First-principles data

Experiment gives unstrained InAs (zinc blende, F-43m) a highest zone-centre phonon of 217.3 cm⁻¹ (300 K, Raman). According to GFN1-xTB (tight binding), B1 InAs (-4.5% uniaxial strain along [110]) (remark: without LO-TO splitting) has a highest Γ-point phonon frequency of 214 cm-1.
According to r2SCAN, Co3Si (Fm-3m) has a net spin moment of 1.06 Bohr magnetons per atom.